First-principles data

formula & symmetry & system & theory & remark & result & experiment \\
\hline
AuAlS2 & R-3m, rhombohedral & (0001) biaxial strain, ε = -1% & DFT-PBEsol & - & E(ε) − E(0) 1.669 meV per atom; mean biaxial stress (tension positive) -1.411 GPa & - \\
TiAuZnGa & Pmmm & - & MS-B86bl & - & N(E) within ~0.2 eV of E_F 0.512 states/eV per atom; average band velocity magnitude at E_F 4.886 10⁵ m/s & - \\
BaMg3Se4 & Pm-3m, cubic & - & BLYP & doubtful: it includes the strain energy of another functional's geometry & formation energy referenced to the Fm-3m phases of MgSe and BaSe 273.2 meV per atom & - \\
VMo5Ni2 & P-4m2, tetragonal & - & DFT-PBEsol & - & N(E) within ~0.4 eV of E_F 1.175 states/eV per atom; G_VRH 112.8 GPa; modulus of elasticity (Hill average) 295.7 GPa; highest Gamma-point phonon wavenumber of the calculated cell 318.1 cm⁻¹; formation energy referenced to the Pm-3n phases of V3Ni and Mo3Ni 3.214 meV per atom; Poisson's ratio (Voigt–Reuss–Hill average) 0.311 & - \\
TiPdGe & P63/mmc, hexagonal & - & DFT-PBEsol & - & volume per atom 15.0 Å³/atom & TiPdGe (P-62m): volume = 15.52 Å³/atom (293 K, diffraction) \\
CaGa2SiP3N & Cm, monoclinic & - & DFT-r2SCAN & doubtful & average high-frequency dielectric constant 9.527; n_avg (long-wavelength limit, mean over directions) 3.087 & - \\
Ba2Hg & I4/mmm, tetragonal & - & r²SCAN+SOC & doubtful: it includes the strain energy of another functional's geometry & formation energy per atom -0.48 eV/atom & - \\
TiNiIn & P-62m & - & DFT-r2SCAN & - & formation energy per atom -0.30 eV/atom & - \\
ZrIrCoAl & F-43m & +2.4% biaxial strain in the (001) plane & BEEF-vdW & - & lowest optical-branch frequency at the BZ center (negative for an imaginary mode) 147.7 cm⁻¹ & - \\
CsPbBr3 (caesium lead bromide) & Cmcm, orthorhombic & - & DFT-r2SCAN & without LO-TO splitting & top zone-centre optical mode 144 cm⁻¹ & - \\
CsRbSn2O3 & R-3m, rhombohedral & external pressure of 4.5 GPa & DFT (LDA) & - & calculated bandgap energy 0.38 eV & - \\
Ba2In2O5 & I-42m & - & PBEsol+D3 & - & formation energy per atom -2.21 eV/atom & - \\
ordered AlSCl0.5Br0.5 & Cm, monoclinic & - & HSE06+D3 & - & lowest optical-branch frequency at the BZ center (negative for an imaginary mode) 51.36 cm⁻¹ & - \\
MgZn3O4 & R-3m & at 8 GPa & DFT-r2SCAN & - & Tr(κ_L)/3 at 300 K 10.26 W/m-K; phonon thermal conductivity κ_ph in the plane normal to c at 300 K 11.23 W/m-K; lattice thermal conductivity κ_L along c at 300 K 8.338 W/m-K; lattice thermal conductivity (κ_xx + κ_yy + κ_zz)/3 at 300 K with one isotope per element 10.50 W/m-K & - \\
PdSn2 & Fm-3m, cubic & - & DFT (LDA) & doubtful & N(E) within ~0.4 eV of E_F 0.363 states/eV per atom & - \\
SrCa4CdS6 & C2/m & - & DFT-r2SCAN & - & volume per atom 23.4 Å³/atom & - \\
Cs5H3F2 & C2/m & +1.2% biaxial strain in the (001) plane & DFT-PBEsol & - & E(ε) − E(0) 0.753 meV per atom; mean biaxial stress (tension positive) 0.346 GPa & - \\
CdSbP & C2, monoclinic & uniaxial [100] strain of +1.5%, laterally clamped & DFT (LDA) & without LO-TO splitting & top zone-centre optical mode 420 cm⁻¹ & - \\
Li2AuInCl6 & R3, rhombohedral & - & DFT-r2SCAN & - & mass density 4.051 g cm⁻³; average nearest-neighbor distance 2.484 angstrom; a 6.522 angstrom; lattice parameter c 17.97 angstrom; mean distance d_avg of the 6 nearest atoms from the Au site 3.064 angstrom & - \\
GeS2 (germanium disulphide) & I-42d, tetragonal & - & DFT-PBEsol & - & volume per atom 23.4 Å³/atom & volume = 22.88 Å³/atom (diffraction) \\
AgGaAl5 & P4/mmm, tetragonal & - & DFT-HSE06 & - & B_0 74 GPa & - \\
fluorite titanium(IV) oxide & - & - & PET-OMat-S (machine-learned potential) & without LO-TO splitting & top zone-centre optical mode 549 cm⁻¹ & TiO2 (rutile, P42/mnm): highest zone-centre phonon = 24.78 THz (B2g mode, Raman scattering) \\
YAgSe2 & P2/m, monoclinic & - & DFT-PBEsol & - & formation energy per atom -1.20 eV/atom & - \\
Y2PtPdP2 & P-6m2, hexagonal & - & mBEEF & - & volume per atom 18.8 Å³/atom & - \\